Simulation summary

TlPdTe in Pnma; r2SCAN; volume 27 Å³/atom
π-SeSn; r2SCAN; volume 29 Å³/atom; vs experiment: SeSn (Fm-3m): volume = 27.27 Å³/atom (diffraction)
Ag₅In₁₂Sn in I422; r2SCAN; volume 23 Å³/atom
Au₁₁Ga₂₀K in P4mm; r2SCAN+rVV10; volume 19 Å³/atom